Q: What does DFT-LDA give for VIr<sub>3</sub> (Pm-3m)?
A: The cell volume per atom is 13.4 Å^3/atom.
Experimentally, VIr3 (Pm-3m) has a volume of 13.85 Å³/atom (diffraction).

Task: estimate the HSE result for chalcopyrite ZnGeSb2 (I-42d) (+1.5% biaxial strain in the (001) plane).
Answer: cell volume per atom 29.0 Å^3/atom

Q: What does PET-OMat-S (machine-learned potential) give for BaZn<sub>2</sub>AlSn (Fmm2)?
A: The cell volume per atom is 24.8 Å^3/atom.

Task: estimate the vdW-DF3-opt2 result for CaMg<sub>5</sub>P<sub>4</sub> (P-3m1) (biaxially strained by +2.4% in the (0001) plane).
Answer: cell volume per atom 21.0 Å^3/atom

Q: What does r²SCAN-L give for RuTi<sub>2</sub> (I4/mmm)?
A: The cell volume per atom is 15.3 Å^3/atom.

Q: What does r²SCAN give for silver indium telluride (P-4m2)?
A: The cell volume per atom is 34.0 Å^3/atom.
As measured, AgInTe2 (I-42d) has a volume of 33.02 Å³/atom (diffraction).

Task: estimate the PET-MAD-S 1.6 (machine-learned potential) result for NaIn<sub>2</sub>ClBr<sub>2</sub> (I4/mmm).
Answer: cell volume per atom 33.0 Å^3/atom

Q: What does r²SCAN+SOC give for ordered Ta<sub>0.5</sub>Nb<sub>0.5</sub>N (P-6)?
A: The cell volume per atom is 11.4 Å^3/atom.

Task: estimate the GGA-PBEsol result for CsRbLi<sub>4</sub>Cl<sub>6</sub> (C2/m).
Answer: cell volume per atom 23.1 Å^3/atom

Q: What does r²SCAN give for Cs<sub>3</sub>TaSeTe<sub>3</sub> (R3m)?
A: The cell volume per atom is 47.6 Å^3/atom.

Task: estimate the MACE-MPA-0 (machine-learned potential) result for SnSi<sub>5</sub> (P3m1) (biaxially strained by -1.5% in the (0001) plane).
Answer: cell volume per atom 22.4 Å^3/atom

Q: What does MS0 give for CaYPt<sub>2</sub> (P4/mmm) (under uniaxial strain of -1.5% in the [001] direction)?
A: The cell volume per atom is 21.0 Å^3/atom.

Q: What does N12 give for D022 TaPd<sub>3</sub>?
A: The cell volume per atom is 15.1 Å^3/atom.
Measurements on it find a volume of 15.01 Å³/atom (diffraction).

Task: estimate the r²SCAN result for Ga2Al2PBi3 (P3m1).
Answer: cell volume per atom 28.8 Å^3/atom

Task: estimate the r²SCAN result for RbKSrCaSb<sub>2</sub> (Pmm2).
Answer: cell volume per atom 42.6 Å^3/atom

Q: What does GGA-PBEsol give for PbGeSe<sub>2</sub> (P4/nmm)?
A: The cell volume per atom is 25.1 Å^3/atom.